RbMo₃Se₃(0001) surface (space group #176), film thickness 8.9 Å by r²SCAN+D3(BJ)-ATM -> EA 4.15 eV
Y₅S₇ (space group #12), S-site Br (site 2 of 4), substituted fraction x = 1/21 by AM05 -> density of states within about 0.4 eV of the Fermi energy 0.248 states/eV per atom
Ba₃NiO₅ (space group #140), O-site N (next to 6 Ba), substituted fraction x = 1/20 by r²SCAN+rVV10 -> density of states within about 0.4 eV of the Fermi energy 0.384 states/eV per atom, spin polarization ratio near the Fermi energy -50.35 %, total spin magnetic moment of the cell 12.97 μB, largest atomic spin magnetic moment 1.957 μB
Mn₂CoAl (space group #216), Mn-site Na (next to 4 Co and 4 Mn), substituted fraction x = 1/16 by PBEsol (remark: doubtful: the cells may be in different spin or electronic states, so their differences needn't come from the stated change) -> ΔE_sub 5.70 eV
silicon diarsenide, neutral Si vacancy (site 2 of 2) in a sheet, arsenic-rich, 48 atoms/cell by SevenNet-l3i5 (machine-learned potential) -> ΔEf 1.04 eV
ordered CaFeO₂Br₀.₅Cl₀.₅ (space group #8) by CHGNet 0.3.0 (machine-learned potential) -> shear modulus (VRH average) 18.57 GPa, VRH Young's modulus 49.45 GPa, ω_max(Γ) of the simulation cell 513.1 cm-1, energy of mixing ΔE_mix (reference states: CaFeO₂Cl and CaFeO₂Br, both in space group C2/m) 1.110 meV/atom, Hill-averaged Poisson ratio 0.332, vL (polycrystal) 4.567 km/s
fluorite-type platinum dialuminide by sX-LDA -> calculated band-gap energy 0.00 eV [experiment: band gap 0 eV (a metal, no gap)]
Zr₃O₂Se₃Te (space group #8) by r²SCAN+D3(BJ) -> mean atomic volume 24.3 Å³/atom
CuAl2Se4 (space group I-42m), (101) surface, 14.3 Å film by LDA -> electron work function 5.81 eV
YNiZnSi₂(100) surface (space group #119), film thickness 5.9 Å by PBEsol -> γ_surf 1.76 J m⁻²
Zr3Co2Ga4 (space group C2/m) by r2SCAN -> density of states within about 0.2 eV of the Fermi energy 0.612 states/eV per atom
VOBr2 (space group Immm), sheet, 2 layers by r²SCAN+rVV10 -> EA 6.43 eV
Rb₂SnTe₅ (space group #69), Te-site I (6-fold site), substituted fraction x = 1/20 by r2SCAN -> unit cell dimension c 16.04 angstrom, mean dopant–neighbour distance over the 2 closest atoms 3.346 angstrom, per-atom volume change ΔV/V0 1.485 %
ordered Mg₂.₅Zn₀.₅Ag₂ (space group #123) by PBEsol (remark: doubtful) -> density of states within about 0.4 eV of the Fermi energy 0.273 states/eV per atom
WV3SeTe7 (space group R3m), neutral W-on-Te antisite (site 6 of 7), 36-atom cell by r²SCAN+rVV10 -> density of states within about 0.4 eV of the Fermi energy 0.297 states/eV per atom, spin polarization ratio near the Fermi energy 20.78 %, total spin magnetic moment of the cell 7.459 μB, largest atomic spin magnetic moment 1.293 μB
ordered Sr₂Si₀.₇₅Ge₀.₂₅O₄ (space group #1) by HSE06 -> ρ_calc 4.609 g/cm³, mean NN distance 1.890 angstrom, unit cell dimension a 5.741 angstrom, lattice parameter b 7.135 angstrom, unit cell dimension c 9.818 angstrom, average distance between Si and its 4 nearest neighbours 1.637 angstrom
ordered CuAl₀.₅Ga₀.₅SeTe (space group #5) by HSE06 -> average distance between Al and its 4 nearest neighbours 2.527 angstrom, average distance between Ga and its 4 nearest neighbours 2.545 angstrom
Ga₂AlAs₃(010) surface (space group #9), film thickness 6.9 Å by HISS+SOC -> EA 3.54 eV
3R graphite (carbon), substitutional Cl impurity, 3.12% Cl doping by r²SCAN+rVV10 (remark: doubtful: the cell's symmetry or starting geometry may have kept it from a lower structure) -> unit cell dimension a 2.473 angstrom, unit cell dimension c 10.22 angstrom, mean dopant–neighbour distance over the 3 closest atoms 1.780 angstrom, per-atom volume change ΔV/V0 3.111 %
Mg₄NiCu₂ (space group #166) by HSE06 -> density of states within about 0.4 eV of the Fermi energy 0.314 states/eV per atom
matlockite-type BaFCl(100) surface (space group #129), film thickness 6.5 Å by HSE06 -> calculated minimum direct band gap 5.675 eV
scheelite-type potassium tetraoxoruthenate(VII) by r2SCAN -> magnetic moment 0.17 Bohr magnetons per atom
LaZr₄Se₈ (space group #166) by optPBE-vdW -> density of states within about 0.4 eV of the Fermi energy 0.456 states/eV per atom
MnCo2Sn (space group P4/mmm) by r2SCAN -> density of states within about 0.4 eV of the Fermi energy 0.732 states/eV per atom, spin polarization ratio near the Fermi energy -11.42 %, largest atomic spin magnetic moment 3.485 μB [experiment: MnCo2Sn (L2_1, Fm-3m): ordered moment 3.6 μB (for Mn)]
Ti₃VC₂N₂ (space group #8), neutral B interstitial, periodic cell with 32 atoms by AM05 -> density of states within about 0.4 eV of the Fermi energy 0.382 states/eV per atom
Ca₂PdH₄ (space group #139) by r2SCAN -> unit cell dimension a 3.547 angstrom, unit cell dimension c 13.83 angstrom, ρ_calc 3.639 g/cm³, mean NN distance 1.990 angstrom, shortest interatomic distance 1.655 angstrom
bismuthinite (Bi2S3) (space group Pnma) by HSE06+D3 -> mean atomic volume 25.1 Å³/atom [experiment: volume 24.91 Å³/atom (diffraction)]
sodium carbodiimide(010) surface (space group #12), film thickness 9.9 Å by HSE06 -> mean NN distance 1.691 angstrom, distance between the top and bottom atomic planes of the slab 7.521 angstrom, shortest interatomic distance 1.229 angstrom
RbBeI3 (space group C2/m), (001) surface, 18.0 Å film by LDA -> EA 2.29 eV
NbSe5 (space group Cmcm) by HISS -> calculated band-gap energy 0.00 eV
BaMg₆Ag₂Au₂ (space group #38) by LDA (remark: doubtful: it includes the strain energy of another functional's geometry) -> heat of formation -0.40 eV per atom
SrLa₂Ag (space group #99) by HSE06 -> density of states within about 0.4 eV of the Fermi energy 1.031 states/eV per atom